compound	symmetry	case	theory	remark	result	lab value
Ru2Co2Ag	I4mm	-	PBEsol	-	isotropic aggregate VS 3.110 km/s; θD from elastic constants 442.6 K	-
KNaCeCl6	Cm	-	N12-SX	-	calculated min. direct gap 3.959 eV	-
cobalt digermanide	C2/m	(001)-plane biaxial strain: +3%	PBEsol	-	density of states within about 0.2 eV of the Fermi energy 0.552 states/eV per atom; E_strained − E_unstrained 17.15 meV per atom; mean in-plane stress σ∥ (positive = tensile) 6.096 GPa	-
La3Co7Pd2	R-3m	with the lattice vectors of La3Ir7Pd2	HSE06	doubtful: the cell isn't fully relaxed	calculated bandgap energy 0.0 eV	-
Ti5W3CN3	Imm2	at 8 GPa	r2SCAN	-	density of states within about 0.4 eV of the Fermi energy 0.564 states/eV per atom	-
Si2H7NS	Cc	+1.5% biaxial strain in the (001) plane	r2SCAN+rVV10	-	E_strained − E_unstrained 0.665 meV per atom; mean in-plane stress σ∥ (positive = tensile) 0.488 GPa	-
CaNbVO6	Cm	+1.5% shear strain between [010] and [100]	WC	doubtful	hole effective mass mh* harmonically averaged over directions 3.579 m₀	-
Hg4Se3Te	R3m	+2% biaxial strain in the (0001) plane, other dimensions held	Stillinger-Weber (force field)	-	E_strained − E_unstrained 7.850 meV per atom; mean in-plane stress σ∥ (positive = tensile) 2.071 GPa	-
plumbous iodide	-	2D sheet, biaxially strained in plane by -1%	r2SCAN	-	nearest-neighbor distance averaged over all atoms 3.249 Å; separation of the outermost nuclei along the surface normal 3.778 Å; shortest center-to-vertex distance in the Pb coordination polyhedron 3.249 Å; maximum distance from Pb to its first-shell neighbors 3.249 Å	-
KRb3Li4Te4	I4mm	-	PBEsol	-	calculated bandgap energy 2.3 eV	-
MoPF6	R-3	-	mBJ	-	net magnetization 0.4 μB per atom	-
USi3	Pm-3m	+1% biaxial strain in the (001) plane	r2SCAN+rVV10	-	calculated bandgap energy 0.0 eV	unstrained USi3 (Pm-3m): band gap = 0 eV (a metal, no gap)
Sc2In3AlN6	P3m1	(0001)-plane biaxial strain: +3.6%	LDA	-	calculated min. direct gap 1.303 eV	-
Pt5Cu	P4/mmm	-	PBEsol	-	E_f 0.0 eV/atom	-
barium zirconium oxide	I4/mcm	[100], [001] shear strain component = +6.75%	GW (G₀W₀@r2SCAN)	-	onset energy of strong light absorption (abs. coeff. 10/μm) 5.482 eV; R at 589 nm 13.16 %; index of refraction at 589 nm 2.139; optical constant k at λ = 589 nm 0.000; index of refraction at 193 nm 2.777; optical constant k at λ = 193 nm 0.557	-
Hf2SnV2S10	P-3m1	on the lattice of Hf2SnV2Se10	HSEsol	-	calculated bandgap energy 0.0 eV	-